Simulation summary

LiBO2 in C2/c
functional: rVV10
cell volume per atom: 10 Å3/atom
expt.: LiBO2 (P21/c): volume 9.26 Å³/atom (diffraction)